Simulation summary

At the LDA level, Al₂SbAs (P-4m2) shows an energy of mixing from AlAs and AlSb in the F-43m structure of 33.61 meV/atom.
At the PBE level, CdAg (Pm-3m) shows a volume of 19.4 Å³ per atom. In experiments on CdAg (Pm-3m), the volume is 18.46 Å³/atom (diffraction).
According to PBE, TaRuGe (P4/nmm) has a volume of 16.2 Å³ per atom.
According to PET-OMAD-S (machine-learned potential), hcp hafnium (P6₃/mmc) (+3% shear strain between [0001] and [11-20]) has an energy relative to the unstrained cell of 2.365 meV/atom and a shear stress of 1.042 GPa.
According to LDA, TiNiGe (F-43m) (on the lattice of TiNiSb) has a largest spin moment on one atom of 0.000 μB.
According to PBEsol, α-calcium (-1% biaxial strain in the (111) plane) has a lattice constant a of 5.428 Å, a density of 1.665 g/cm³, a mean distance to the nearest neighbour of 3.819 Å, a shortest distance from Ca to its first shell of neighbours of 3.819 Å, a longest distance from Ca to its first shell of neighbours of 3.857 Å and a strain normal to the (111) plane of 0.491 %. When unstrained Ca (fcc, Fm-3m) is measured, a = 5.582 Å. When unstrained Ca (α fcc, Fm-3m) is measured, the density is 1550 kg/m³ (298 K).
At the r2SCAN level, Au₂InSn (P-6m2) shows a lowest optical phonon at the zone centre (negative if imaginary) of 52.77 cm⁻¹, a resistivity from phonons at 300 K (in the basal plane) of 10.56 μΩ cm, a resistivity from phonons at 300 K (along c) of 17.67 μΩ cm, an electron-phonon coupling constant λ of 0.481 and an electrons' mean free path at 300 K of 10.66 nm.
At the HSE06@PBE level, Ga3AlP4 (I-42m) shows a theoretical band gap of 2.27 eV.